Computed values

According to r2SCAN+SOC, a neutral Pt-on-Mg antisite in Sr2MgPt4Ga3 [P-4m2] (40-atom cell) has a density of states within about 0.4 eV of the Fermi energy of 0.415 states/eV per atom.
At the optB88-vdW level, Y8SiAs4S3 [R-3m] shows a density of states within about 0.4 eV of the Fermi energy of 0.240 states/eV per atom.
According to r2SCAN, N substituting for C (next to 3 Si and 1 Ti) in NbTi2SiC4 [P3m1] (1 in 16) has a density of states within about 0.4 eV of the Fermi energy of 0.362 states/eV per atom.
According to LDA, Sb substituting for Ir in NiAs-type IrSn [P63/mmc] (8.33% Sb) has a density of states within about 0.4 eV of the Fermi energy of 0.507 states/eV per atom.
At the r2SCAN level, a neutral vacant N site in Ti4TaN4 [I4/m] (36-atom cell) shows a density of states within about 0.4 eV of the Fermi energy of 0.443 states/eV per atom.
At the HSE06 level, Te substituting for B in Ta3B2 [P4/mbm] (1 in 12) shows a density of states within about 0.4 eV of the Fermi energy of 0.205 states/eV per atom.
At the LDA level, W substituting for Ag (site 1 of 2) in 4H-Ag [P63/mmc] (1 in 36) (remark: doubtful) shows a density of states within about 0.4 eV of the Fermi energy of 0.358 states/eV per atom.
According to optB88-vdW, VMo2TaS8 [Pmm2] has a density of states within about 0.4 eV of the Fermi energy of 0.532 states/eV per atom.
According to r2SCAN, Ru5Co [P-3m1] has a density of states within about 0.4 eV of the Fermi energy of 0.858 states/eV per atom, a spin polarization around the Fermi energy of -8.03 % and a largest atomic spin magnetic moment of 1.611 Bohr magnetons.
According to r2SCAN, Sc2Rh4TlAl [P4/mmm] has a density of states within about 0.4 eV of the Fermi energy of 0.270 states/eV per atom.
At the HSE06 level, Y replacing Ba in Ba2CuO3 [Immm] (10% Y) shows a density of states within about 0.4 eV of the Fermi energy of 0.060 states/eV per atom.
At the r2SCAN+D3(BJ)-ATM level, As replacing C (4-fold site) in GeSi3C3Sn [Amm2] (1 in 12) shows a density of states within about 0.4 eV of the Fermi energy of 0.105 states/eV per atom.
According to PBEsol, Au3InBi2 [C2/m] (remark: doubtful) has a density of states within about 0.4 eV of the Fermi energy of 0.323 states/eV per atom.
According to PBEsol, Pd substituting for Ag (next to 8 Ag and 4 Ga) in Ag6GaSn [P4/mmm] (1 in 24) has a density of states within about 0.4 eV of the Fermi energy of 0.305 states/eV per atom.
According to PBEsol, C replacing Se in Zr3Se2 [I4/mmm] (6.25% C) has a density of states within about 0.4 eV of the Fermi energy of 0.624 states/eV per atom.
At the optB88-vdW level, ordered Sn0.5Si3.5C [Cm] shows a density of states within about 0.4 eV of the Fermi energy of 0.042 states/eV per atom.
At the HSEsol+SOC level, Ag8SbAsP [C2] shows a density of states within about 0.4 eV of the Fermi energy of 0.183 states/eV per atom.
According to vdW-DF-cx, TiSbP3 [Pm] has a density of states within about 0.4 eV of the Fermi energy of 0.486 states/eV per atom.
At the r2SCAN level, Co replacing Cu in YCuBC [P4/nmm] (1 in 8) shows a density of states within about 0.4 eV of the Fermi energy of 0.297 states/eV per atom.
According to HSE06, a neutral Rh-on-Ir antisite in Nb2IrRh [P4/mmm] (32-atom cell) has a density of states within about 0.4 eV of the Fermi energy of 0.671 states/eV per atom.
According to r2SCAN, Mn substituting for Ni (next to 4 Fe and 8 Ni) in Fe3Pt2Ni7 [P4/mmm] (1 in 28) has a density of states within about 0.4 eV of the Fermi energy of 0.596 states/eV per atom, a spin polarization around the Fermi energy of -57.69 %, a total spin magnetic moment of the cell of 66.39 Bohr magnetons and a largest atomic spin magnetic moment of 3.629 Bohr magnetons.
According to AM05, Pd6HfGe4 [P-6m2] has a density of states within about 0.4 eV of the Fermi energy of 0.362 states/eV per atom.
At the HSE06 level, a neutral Zr-on-Ta antisite in ZrTiTa2Si8 [Amm2] (36-atom cell) shows a density of states within about 0.4 eV of the Fermi energy of 0.325 states/eV per atom.
According to PBEsol, a neutral O interstitial in YScAuAg [F-43m] (32-atom cell) has a density of states within about 0.4 eV of the Fermi energy of 0.755 states/eV per atom.
At the r2SCAN level, W replacing Zr in Zr2Al3 [Fdd2] (1 in 12) shows a density of states within about 0.4 eV of the Fermi energy of 0.429 states/eV per atom.
According to r2SCAN-L, Ga substituting for Fe in FeAl6 [Cmcm] (1 in 4) has a density of states within about 0.4 eV of the Fermi energy of 0.430 states/eV per atom.
According to r2SCAN, a neutral In vacancy (next to 6 Ag and 6 In) in Au3Ag7In2 [P3m1] (48-atom cell) has a density of states within about 0.4 eV of the Fermi energy of 0.288 states/eV per atom.
At the AM05 level, L12 PtCu3 shows a density of states within about 0.4 eV of the Fermi energy of 0.489 states/eV per atom.
According to r2SCAN+rVV10, the neutral In self-interstitial in Ca5In [P4/mmm] (24-atom cell) has a density of states within about 0.4 eV of the Fermi energy of 0.865 states/eV per atom.
At the r2SCAN level, FePbO3 [R-3] shows a density of states within about 0.4 eV of the Fermi energy of 0.290 states/eV per atom, a spin polarization around the Fermi energy of 86.02 % and a largest atomic spin magnetic moment of 3.401 Bohr magnetons. Measurements on FePbO3 (charge-ordered orthorhombic perovskite superstructure, Cmcm) find an ordered moment of 3.8 μB (for Fe, 2 K, neutron powder diffraction).
At the PBEsol level, a neutral vacant Fe site in FeNi7 [P4/mmm] (32-atom cell) shows a density of states within about 0.4 eV of the Fermi energy of 1.308 states/eV per atom, a spin polarization around the Fermi energy of -58.47 %, a total spin magnetic moment of the cell of 25.45 Bohr magnetons and a largest atomic spin magnetic moment of 2.815 Bohr magnetons.
According to r2SCAN+rVV10, Mn substituting for Sn (next to 2 Ge and 2 Sn) in Sn2Ge3 [C2] (1 in 12) has a density of states within about 0.4 eV of the Fermi energy of 0.165 states/eV per atom, a spin polarization around the Fermi energy of 25.78 %, a total spin magnetic moment of the cell of 3.406 Bohr magnetons and a largest atomic spin magnetic moment of 4.007 Bohr magnetons.